Simulation summary

PBE0 predicts that tetragonal Ag2CdSiTe4 (I-42m, tetragonal) (on the lattice of Ag2ZnSiTe4) has a calculated electronic band gap of 1.84 eV.
r2SCANh predicts that MgZn6Te7 (R3m) has a calculated electronic band gap of 2.38 eV.
hybrid DFT (HSE06) predicts that tetragonal Cs4In4PoTe3 (I4mm, tetragonal) (remark: doubtful: the gap is so narrow that the bands may be crossed or inverted) has a calculated electronic band gap of 0.14 eV.
HSE06+D3 predicts that monoclinic Al2S2ClBr (Cm, monoclinic) has a calculated electronic band gap of 4.45 eV.
HISS+SOC predicts that tetragonal Ta3Nb4 (I4/mmm, tetragonal) (-1.6% biaxial strain in the (001) plane) has a calculated electronic band gap of 0.00 eV.
DFT (r2SCAN) gives Ta2CrTiMn2 (C2/m) (on the lattice of Ta2CrMn2Co) a calculated electronic band gap of 0.00 eV.
B3LYP gives tetragonal CuAuI2 (P-4m2, tetragonal) a calculated electronic band gap of 1.76 eV.
r2SCAN+D3(BJ) gives triclinic BeAg2SnTe3Se (P1, triclinic) a calculated electronic band gap of 0.70 eV.
evGW0@r2SCAN gives rhombohedral CsLaIn2Br6 (R3, rhombohedral) a calculated electronic band gap of 5.48 eV.
hybrid DFT (HSE06) predicts that monoclinic TaAu5 (C2/m, monoclinic) (+3% biaxial strain in the (001) plane) has a calculated electronic band gap of 0.00 eV.
HSE12s gives CsCl-type YAl a calculated electronic band gap of 0.00 eV.
DFT (PBEsol) predicts that monoclinic Cu2HgGeS3Te (Cm, monoclinic) (remark: doubtful: the gap is so narrow that the bands may be crossed or inverted) has a calculated electronic band gap of 0.02 eV.
M08-SO predicts that rhombohedral LaHCl2 (R3m, rhombohedral) has a calculated electronic band gap of 7.98 eV.
When unstrained SrO (NaCl type, Fm-3m) is measured, the band gap is 6.0 eV (approximate). HSE12s predicts that rock-salt SrO (+2.4% biaxial strain in the (110) plane, other dimensions held) has a calculated electronic band gap of 4.96 eV.
PBE0-1/3 gives tetragonal MgCd2ZnS4 (P-42m, tetragonal) a calculated electronic band gap of 4.10 eV.
Experimentally, unstrained MnGa4 (Im-3m) has a band gap of 0 eV (a metal, no gap). HISS predicts that MnGa4 (Im-3m) (+2% biaxial strain in the (001) plane, other dimensions held) has a calculated electronic band gap of 0.00 eV.
hybrid DFT (HSE06) gives tetragonal MgCdZn2Se4 (I-42m, tetragonal) a calculated electronic band gap of 2.40 eV.
hybrid DFT (HSE06) predicts that Zr2VTa (R-3m) (remark: not the ground state) has a calculated electronic band gap of 0.00 eV.
LDA (VWN) predicts that orthorhombic Ti5Pd (Cmmm, orthorhombic) (+3% uniaxial strain along [100]) has a calculated electronic band gap of 0.00 eV.
When GaAlO3 (alloy, R-3c) is measured, the band gap is 6.45 eV (film, XPS energy-loss onset). LDA (VWN) gives GaAlO3 (R3m) a calculated electronic band gap of 1.88 eV.
hybrid DFT (HSE06) predicts that orthorhombic Zr4Ta4SiGe3 (Amm2, orthorhombic) has a calculated electronic band gap of 0.00 eV.
DFT (PBEsol) predicts that rhombohedral In5Al2P4As3 (R3m, rhombohedral) (+1.6% biaxial strain in the (0001) plane) has a calculated electronic band gap of 0.43 eV.
evGW0@r2SCAN gives rhombohedral Ag2SrCdCl6 (R3, rhombohedral) a calculated electronic band gap of 4.71 eV.
DD-RSH-CAM predicts that Mg3NiO4 (Pm-3m) (-1.5% uniaxial strain along [110]) has a calculated electronic band gap of 6.37 eV.
Experimentally, MgMoO4 (C2/m) has an optical gap of 4.97 eV (the energy at which the edge's Urbach tails converge, from 100 to 500 K, by optical absorption, on a single crystal). DD-r2SCANH gives wolframite-type MgMoO4 (P2/c, monoclinic) a calculated electronic band gap of 4.73 eV.
DD-r2SCANH predicts that CsClF (I4/mmm) has a calculated electronic band gap of 6.97 eV.
DFT (r2SCAN) predicts that Ba2STe (P4/mmm) has a calculated electronic band gap of 2.14 eV.
DFT (r2SCAN) gives cubic NbRuP (F-43m, cubic) a calculated electronic band gap of 0.46 eV.
r2SCAN+D3(BJ) gives cubic CaCu4In (F-43m, cubic) a calculated electronic band gap of 0.00 eV.
DD-PBE0 gives InGa2N3 (Imm2) (+2% biaxial strain in the (100) plane) a calculated electronic band gap of 1.19 eV.
hybrid DFT (HSE06) gives rhombohedral In2GaAl2Sb5 (R3m, rhombohedral) (at 1 GPa) a calculated electronic band gap of 0.61 eV.
BEEF-vdW predicts that orthorhombic SrCaIr4Ge4 (Cmmm, orthorhombic) (+1.5% biaxial strain in the (001) plane) has a calculated electronic band gap of 0.00 eV.